Computed values

CaAsP2 (P-1, #2) by the RPA on formation and cohesion (on r2SCAN's orbitals) (remark: from grey As) → formation energy in the random phase approximation -0.65 eV per atom
BaSrYNbO6 (F-43m) by DFT-r2SCAN → formation energy from the elements -3.35 eV per atom
Fe3Al2Si4 (Cmcm, #63) by PBEsol+DMFT at 600 K with a fixed double counting, paramagnetic → gap in the paramagnetic DMFT spectral function 0.0 eV, correlation-induced mass enhancement calculated with DMFT 1.26, DMFT Sommerfeld coefficient per mole of formula units 8.4 mJ/(mol K²), DMFT instantaneous local magnetic moment 1.621 μB, long-time local moment from DMFT 0.13 μB
SmRhSn (P-62m) by DFT-r2SCAN (remark: 4f moments left out) → magnetic moment 0.00 μB/atom
Mn3Co3Ga2 (Pmmm) by DFT-r2SCAN → compression modulus 100 GPa
BaSm2NiO5 (Immm, #71) by derived from the RPA on the spins' coupling (on r2SCAN+U's orbitals) → ΔE_RPA = E(FM) − E(lowest antiparallel order) 54 meV per magnetic atom
(11-22) Er5Ge3N surface (P6_3/mcm, #193) by r2SCAN+rVV10 → surface energy σ 1.46 J/m^2
chalcopyrite MgGeAs2 by HSE06, with r2SCAN's spin-orbit correction → theoretical energy gap of the cell's light-absorbing material 1.52 eV
Hf3Ga5 (Cmcm) by DFT-r2SCAN → mean atomic volume 17.2 Å³ per atom
Nb3Te2 (I4/mmm), (001) surface by r2SCAN+rVV10 → vacuum work function 3.90 eV
NbV2P (P42/n) by DFT-r2SCAN → density 6.65 g/cm^3, energy relative to the most stable decomposition products 96 meV atom⁻¹, cohesive energy Ec 5.46 eV per atom, density of states at the Fermi energy 0.60 per eV per atom
Ti4WC4 (I4/m, #87) by DFT-r2SCAN → formation energy from the elements -0.80 eV per atom
ordered InAs0.25P0.75 (Amm2, #38) by a fit to the RPA's screening (on r2SCAN's bands) → range-separation parameter of the model dielectric function 1.18 Å⁻¹
Fe5Al3B2 (P4/mbm) by DFT-r2SCAN → magnetic moment 0.00 μB/atom
Ti4GaC2 (R-3m) by DFT-r2SCAN → compression modulus 146 GPa
Fe13Ti7O30 (P1, #1) by DFT-r2SCAN → largest local moment 3.71 μB, magnetization 0.00 T, energy by which FM order is favored over the best competing order -75 meV per magnetic atom
Ca2BiMnO6 (Cmc2_1, #36) by DFT-HSE06 (remark: the magnetic order is undecided) → largest local moment 1.55 μB, magnetization 0.16 T, energy by which FM order is favored over the best competing order 0.0 meV per magnetic atom
Pb8Te (R-3m, #166) by DFT-r2SCAN → formation energy from the elements 0.02 eV per atom
SeF6 (R-3, #148) by diffusion Monte Carlo on cohesion (with LDA's fixed nodes) → DMC cohesive energy 2.83 eV per atom
CaPt2Si (P6222) by DFT-r2SCAN → compression modulus 131 GPa
clinopyroxene CaMnSi2O6 by derived from the RPA on the spins' coupling (on r2SCAN+U's orbitals) → ΔE_RPA = E(FM) − E(lowest antiparallel order) 9.8 meV per magnetic atom
(102) ordered AlAs0.5P0.5 surface (I-42d, #122) by r2SCAN+rVV10 → IP 5.80 eV
wadsleyite (Mg2SiO4) (Imma) by DFT-r2SCAN → magnetic moment 0.00 μB/atom
ordered In0.5Ga0.5As0.5P0.5 (R3m, #160) by r2SCAN+rVV10 → mean atomic volume 24.0 Å³ per atom
Ti2Ta3B6 (Amm2, #38) by DFT-r2SCAN → rigidity modulus 230 GPa, Young's modulus 540 GPa
tetragonal Na3PS4 by DFT-r2SCAN → formation energy from the elements -1.06 eV per atom
HgTeO3 (P-1, #2) by DFT-r2SCAN → mean atomic volume 15.9 Å³ per atom
wurtzite CdTe by DFT-HSE06 → theoretical energy gap 1.61 eV [experiment: CdTe (P63mc): band gap 1.47 eV (film, UV-Vis absorption)]
KAl2(PO4)2F·4H2O (Pba2, #32) by G0W0@r2SCAN → theoretical min. direct gap (G0W0, incl. SOC) 8.92 eV, theoretical energy difference between the lowest direct and fundamental quasiparticle gaps (G₀W₀ including spin–orbit coupling) 0.02 eV
TiV2O4 (C2/m, #12) by DFT-HSE06 → theoretical minimum direct band gap 1.45 eV, density 4.86 g/cm^3, energy relative to the most stable decomposition products 77 meV atom⁻¹
LiH2PO4 (Pna2_1, #33) by DFT-r2SCAN → rigidity modulus 20 GPa, Young's modulus 51 GPa
ZrGe2O6 (P-31m, #162) by DFT-r2SCAN → density 5.87 g/cm^3, energy relative to the most stable decomposition products 35 meV atom⁻¹, cohesive energy Ec 5.83 eV per atom